DFT results

| Formula | Symmetry | Case | Functional | Remark | Result | measured |
|---|---|---|---|---|---|---|
| Cs2AcLaS4 | P2/m | - | RS-DDH | - | calculated widest DOS gap near the Fermi level EF 3.980 eV; calculated HOMO-LUMO gap 3.980 eV | - |
| dilithium sulfate (Li₂SO₄) | Cmcm | neutral vacancy on the Li sublattice (V(Li)) (4-fold site), 42-atom supercell, elemental reference states | r2SCAN meta-GGA | - | defect formation enthalpy ΔHf 5.52 eV | - |
| AgAsO3 | C2/m | - | DFT (PBEsol) | - | volume per atom 12.2 Å³ per atom | AgAsO3 (Pca21): volume = 13.57 Å³/atom (diffraction) |
| YNb₂Ru₃ | P4/mmm | neutral interstitial Nb (Nbᵢ), 24-atom host supercell | WC | - | electronic density of states near the Fermi level (within about 0.4 eV) 0.820 states/eV per atom | - |
| Ag₂HfCl₆ | - | neutral vacancy on the Ag sublattice (V(Ag)) in a sheet, 36-atom supercell, elemental reference states | r2SCAN meta-GGA | - | defect formation enthalpy ΔHf 1.20 eV | - |
| FeSeO | P2₁/c | - | DFT (PBEsol) | - | volume per atom 11.6 Å³ per atom | - |
| hafnium lead carbide MAX phase | - | - | DFT (PBEsol) | - | volume per atom 17.6 Å³ per atom | - |
| Ca₄GeSe₅ | I4 | neutral interstitial F (Fᵢ), 30-atom supercell, elemental reference states | DFT (PBEsol) | - | defect formation enthalpy ΔHf -2.39 eV | - |
| Nb4AlC3 | P63/mmc | Si substituting for C (site 1 of 2), 4.17% Si | MS-PBEl | - | electronic density of states near the Fermi level (within about 0.4 eV) 0.312 states/eV per atom | - |
| silver aluminum ditelluride (AgAlTe₂) | Pmn2₁ | - | DFT (PBEsol) | without LO-TO splitting | highest-frequency Γ mode without LO–TO splitting 349 cm^-1 | - |
| RbCO2 | Pbam | neutral He interstitial, 32-atom cell, from the pure elements | MACE-MPA-0 (machine-learned potential) | - | defect formation enthalpy ΔHf 0.11 eV | - |
| Sr2MgZn | R3m | (11-20) surface, 9.5 Å film | DFT-LDA | - | electronic density of states near the Fermi level (within about 0.2 eV) 1.076 states/eV per atom | - |
| NiCu₁₁Sn₄ | Pmm2 | neutral interstitial C (Cᵢ), 32-atom supercell, elemental reference states | rMS-RPBEl | doubtful: it includes the strain energy of another functional's geometry | defect formation enthalpy ΔHf 3.14 eV | - |
| La₃ScNi₈ | Cm | neutral vacancy on the La sublattice (V(La)) (next to 1 La, 12 Ni and 3 Sc), 36-atom supercell, elemental reference states | HSE06 hybrid DFT | doubtful: it includes the strain energy of another functional's geometry | defect formation enthalpy ΔHf -1.20 eV | - |
| triiron aluminide (Fe₃Al) | Fm3̄m | Cu replacing Fe (Cu(Fe)) (next to 8 Fe), substituted fraction x = 1/24 | r2SCAN meta-GGA | - | cell length a 5.788 Å; average bond length at the dopant site (8 nearest neighbors) 2.482 Å; per-atom volume change ΔV/V0 0.108 % | - |
| AuGa₅Te₈ | P4̄2m | neutral Ga antisite on the Te site (Ga(Te)) (next to 1 Au and 2 Ga), 28-atom host supercell | HSE06 hybrid DFT | - | calculated widest DOS gap near the Fermi level EF 0.697 eV; calculated HOMO-LUMO gap 0.000 eV | - |